formula	symmetry	case	measured	method	result
Li2Co2(PO4)(P2O7)	P1	-	-	r2SCAN+U	volume 12.3 Å³ per atom
Mn3O5	C2/c, monoclinic	-	-	r2SCAN+U	density 4.97 g/cm³; energy above competing phases 44 meV/atom; states at Fermi level 0.22 per eV per atom
TlScLi2	F-43m, cubic	-	-	r²SCAN	density 5.59 g/cm³; energy above competing phases 20 meV/atom; cohesive energy 2.58 eV/atom; states at Fermi level 0.07 per eV per atom
Cu3Ac3As4	C2/m, monoclinic	-	-	r2SCAN+rVV10	formation energy -1.03 eV per atom
Mn3Se4	Fd-3m, cubic	-	-	r²SCAN	volume 22.4 Å³ per atom
NiCr3	P4/mmm, tetragonal	-	-	r²SCAN	shear modulus 93 GPa; Young's modulus 225 GPa
manganous fluoride	Fd-3m, cubic	-	MnF2 (P42/mnm): ordered moment = 5.04 μB (for Mn, the spin part alone, by magnetic x-ray diffraction)	r²SCAN	largest atomic moment 4.26 μB; magnetisation 1.19 T; lead of parallel spins over the best other order 1 meV per magnetic atom
YPd2Al	P63/mmc	-	-	r²SCAN	volume 18.7 Å³ per atom
Ni2YbH7	C2/m, monoclinic	-	-	r²SCAN	formation energy -0.22 eV per atom
Os3W	P6_3/mmc, hexagonal	spin-restricted	-	PBE	formation energy -0.06 eV per atom
TlHgAuC3N3	C2/m, monoclinic	-	-	r2SCAN+rVV10	formation energy 0.36 eV per atom
CuGd2KS4	Cmcm, orthorhombic	-	-	r²SCAN	formation energy -1.90 eV per atom
MnCoSn	P63/mmc	-	-	PBE	calculated band gap 0.00 eV
Sm2O5	P4/mbm, tetragonal	-	-	r²SCAN	density 6.55 g/cm³; energy above competing phases 480 meV/atom
VCoSiO5	Cc, monoclinic	transition: Néel	-	r2SCAN+U fit to orders	Curie-Weiss temperature by the fit to orders 6 K
Sc3CNF2	P2/m, monoclinic	-	-	r2SCAN+rVV10	magnetic moment 0.00 μB per atom
ZnAgF3	P4/mmm, tetragonal	spin-restricted	-	r2SCAN+U	density 6.23 g/cm³
vanadium trioxide	Cmc2_1, orthorhombic	transition: Curie	-	r2SCAN+U fit to orders, mean field	mean-field Curie temperature by the fit to orders 289 K
KFe2P2O8	R-3, rhombohedral	-	-	r²SCAN	largest atomic moment 3.69 μB; magnetisation 0.00 T; lead of parallel spins over the best other order -6 meV per magnetic atom
Sn2Nb5Zr	P-4m2, tetragonal	-	-	PBE	calculated band gap 0.00 eV
TiLi2N2	P4_2/nnm, tetragonal	-	-	HSE06	calculated band gap 1.08 eV
CoBe5	P-3m1	-	-	r²SCAN	formation energy -0.09 eV per atom
caesium manganese chloride	P6_3/mmc, hexagonal	-	CsMnCl3 (CsMnCl3 I (rhombohedral, 9-layer), R-3m): density = 3.49 g/cm³ (X-ray density)	r2SCAN+U+rVV10	density 3.52 g/cm³; energy above competing phases -19 meV/atom
alpha-Fe2O3	R-3c	-	volume = 10.06 Å³/atom (diffraction)	r²SCAN	volume 10.3 Å³ per atom